crystal, space group, system, method, remark, result, measured
Ca3ZnAl3Ge2, P31m, "Cu substituting for Ge, 1 in 6", r2SCAN+SOC, -, density of states within about 0.4 eV of the Fermi energy 0.309 states/eV per atom, -
(11-20)-oriented hexagonal Ti4SnN2O surface, #187, 4.6-Å-thick slab, hybrid DFT (HSE06), -, computed VBM–CBM gap 0.00 eV, -
monoclinic NiAu5In4, #12, -, MACE-MPA-0 (machine-learned potential), without LO-TO splitting, highest optical phonon frequency at Γ 179 cm⁻¹, -
(110)-oriented tetragonal AuAgIn surface, #107, 10.1-Å-thick slab, r2SCAN+SOC, -, density of states within about 0.2 eV of the Fermi energy 0.294 states/eV per atom, -
triclinic NaTePO5, #2, -, hybrid DFT (HSE06), -, computed max. energy gap near EF 5.223 eV; computed E_LUMO − E_HOMO 5.223 eV, "band gap = 3.83 eV (powder, 298 K, UV-vis-NIR diffuse reflectance)"
orthorhombic WMo, #38, -, hybrid DFT (HSE06), -, density of states within about 0.4 eV of the Fermi energy 0.423 states/eV per atom, -
(100)-oriented orthorhombic Sc2Ru3In surface, #65, 6.6-Å-thick slab, r2SCAN+D3(BJ)-ATM, -, specific surface energy 2.23 J/m², -
KRuO3, P21/c, -, DFT (r2SCAN), -, volume 19.2 Å^3/atom, -
tetragonal LaPdAgSn2, #129, -, DFT-PBEsol, without LO-TO splitting, highest optical phonon frequency at Γ 212 cm⁻¹, -
CdHgSeTe, Pmc21, -, hybrid DFT (HSE06), -, computed minimum direct energy gap 0.656 eV, -
BaMg2Au, Cmcm, "(001) surface, 8.4 Å film", PBEsol+D3, doubtful: it includes the strain energy of another functional's geometry, specific surface energy 0.97 J/m², -
rhombohedral Y3N2, #166, -, DFT-PBEsol, -, density of states within about 0.4 eV of the Fermi energy 0.597 states/eV per atom, -
(110)-oriented tetragonal V2MoPd surface, #123, 6.5-Å-thick slab, PET-OMAD-S (machine-learned potential), -, specific surface energy 2.34 J/m², -
monoclinic Hf2S3Se, #6, "two-dimensional (2D) nanosheet, 2L", MGGAC, doubtful, EA 5.25 eV, -
triclinic AgCuGa2TeSe3, #1, -, hybrid DFT (HSE06), -, computed VBM–CBM gap 1.27 eV, -
Hf2NbGa, -, "(110) film, about 7 Å thick, with Zn for the outermost Ga", DFT (r2SCAN), doubtful, density of states within about 0.2 eV of the Fermi energy 0.953 states/eV per atom, -
orthorhombic CsRbMgMnF6, #47, -, DFT (r2SCAN), -, shear sound speed (polycrystalline) 2.942 km/s; elastic-constant Debye temperature TD 397.3 K, -
U2CrN3, Immm, -, MACE-MPA-0 (machine-learned potential), -, volume 12.5 Å^3/atom, -
monoclinic Ca2MnBr6, #12, -, HSE12s, doubtful, mh* (harmonic average over directions) 1.456 m_0, -
monoclinic Na2PdNiO4, #10, -, DFT (r2SCAN), -, formation enthalpy -1.25 eV per atom, -
hexagonal WSi2, #180, "substitutional Ir on the W site, 1/9 substitution", PET-OMat-S (machine-learned potential), -, substitution energy E_sub 1.16 eV, -
(100)-oriented tetragonal Cd5OS4 surface, #119, 8.1-Å-thick slab, DFT (LDA), "doubtful: the cells may differ in a second way, such as a distortion that only some of them made, so their differences needn't come from the stated change", ionization potential (IP) 5.94 eV, -
monoclinic SnSi2Ge3, #6, "neutral Sn-site vacancy (site 1 of 2), supercell size: 24 atoms, reference: pure elements", DFT-PBEsol, -, defect formation energy 2.08 eV, -
tetragonal LaFeCoB2, #119, -, TM, -, computed VBM–CBM gap 0.00 eV, -